Calculated properties

When In<sub>2</sub>Mn<sub>3</sub>Cl<sub>8</sub> (P6<sub>3</sub>mc, No. 186) is calculated with r2SCAN+rVV10, the volume per atom is 27 Å3/atom.

We ran r²SCAN on Pt<sub>3</sub>Zn<sub>2</sub>O<sub>8</sub> (P4<sub>3</sub>32, No. 212) and found that its volume per atom is 12 Å3/atom.

We ran r2SCAN+U on NiS<sub>2</sub>O<sub>7</sub> (P2<sub>1</sub>/c, No. 14) and found that its volume per atom is 14 Å3/atom.

We ran r2SCAN+rVV10 on Ac<sub>3</sub>P<sub>2</sub>S (Immm, No. 71) and found that its volume per atom is 30 Å3/atom.

We ran HSE06+D3 on CdSiN<sub>2</sub> (Pna2<sub>1</sub>, No. 33) and found that its volume per atom is 12 Å3/atom.

When Hg<sub>2</sub>Pt<sub>3</sub>Ni<sub>2</sub> (Cmmm, No. 65) is calculated with r²SCAN, the volume per atom is 16 Å3/atom.

When TiCaLi<sub>2</sub>O<sub>4</sub> (P3<sub>1</sub>21, No. 152) is calculated with r²SCAN, the volume per atom is 12 Å3/atom.

We ran r²SCAN on Al<sub>3</sub>GaO<sub>6</sub> (P2<sub>1</sub>/m, No. 11) and found that its volume per atom is 10 Å3/atom.

When Ba4ErRu3O12 (C2/m) is calculated with r²SCAN, the volume per atom is 14 Å3/atom.

We ran r²SCAN on Ag7(SeO4)4 (C2) and found that its volume per atom is 15 Å3/atom.

We ran r2SCAN+rVV10 on BaSi2O5 (Pnma) and found that its volume per atom is 15 Å3/atom. As measured, it has a volume of 15.05 Å³/atom (diffraction).

We ran r2SCAN+rVV10 on Ta<sub>3</sub>Zn<sub>4</sub>Sr<sub>8</sub>SbO<sub>20</sub>F<sub>4</sub> (P1, No. 1) and found that its volume per atom is 13 Å3/atom.

We ran r²SCAN on La5Si4 (P6/mmm) and found that its volume per atom is 27 Å3/atom. Measurements on La5Si4 (P41212) find a volume of 27.78 Å³/atom (diffraction).

When K12Ir4O17 (Pmm2) is calculated with r²SCAN, the volume per atom is 18 Å3/atom.

We ran r²SCAN on chromium carbodiimide (Cr<sub>2</sub>(CN<sub>2</sub>)<sub>3</sub>) (R-3c, No. 167) and found that its volume per atom is 11 Å3/atom.

When gallium monoiodide (GaI) (Cmcm, No. 63) is calculated with HSE06+D3, the volume per atom is 29 Å3/atom.

We ran r²SCAN on Li2MgGeTe4 (Pmn21) and found that its volume per atom is 31 Å3/atom.

When α-yttrium disilicate is calculated with GGA-PBEsol, the volume per atom is 12 Å3/atom. Measurements on it find a volume of 11.89 Å³/atom (diffraction).

We ran r2SCAN+rVV10 on Sc<sub>6</sub>AuNaI<sub>12</sub> (R-3, No. 148) and found that its volume per atom is 33 Å3/atom.

We ran r²SCAN on Mo<sub>3</sub>Sb (P4/nmm, No. 129) and found that its volume per atom is 19 Å3/atom.

We ran r²SCAN on CaLi<sub>4</sub>O<sub>3</sub> (R-3m, No. 166) and found that its volume per atom is 10 Å3/atom.

We ran r²SCAN on SnAuLa (F-43m, No. 216) and found that its volume per atom is 28 Å3/atom.

When Ag2As2O7 (Fd-3m) is calculated with r²SCAN, the volume per atom is 10 Å3/atom.

When PdGeO<sub>3</sub> (Pnma, No. 62) is calculated with r²SCAN, the volume per atom is 12 Å3/atom.

When TaMnN<sub>2</sub> (Cmcm, No. 63) is calculated with r²SCAN, the volume per atom is 10 Å3/atom.

When Hf<sub>4</sub>Ba<sub>6</sub>O<sub>13</sub> (P4/mmm, No. 123) is calculated with r²SCAN, the volume per atom is 17 Å3/atom.

We ran r2SCAN+rVV10 on BiMo<sub>2</sub>O<sub>10</sub> (P2<sub>1</sub>/m, No. 11) and found that its volume per atom is 14 Å3/atom. Experimentally, it has a volume of 14.95 Å³/atom (diffraction).

We ran r2SCAN+rVV10 on Ga<sub>5</sub>AgSe<sub>8</sub> (P1, No. 1) and found that its volume per atom is 24 Å3/atom.

When NbSc<sub>4</sub>Sr<sub>2</sub>Ba<sub>3</sub>O<sub>13</sub> (P4/mmm, No. 123) is calculated with GGA-PBEsol, the volume per atom is 14 Å3/atom.

When InScSiO<sub>5</sub> (Pnma, No. 62) is calculated with HSE, the volume per atom is 11 Å3/atom.

We ran r2SCAN+U on Nb<sub>2</sub>SnTi<sub>3</sub>O<sub>13</sub> (P2/m, No. 10) and found that its volume per atom is 13 Å3/atom.

We ran r²SCAN on CdMg<sub>8</sub>Na<sub>7</sub>OF<sub>23</sub> (Pm, No. 6) and found that its volume per atom is 11 Å3/atom.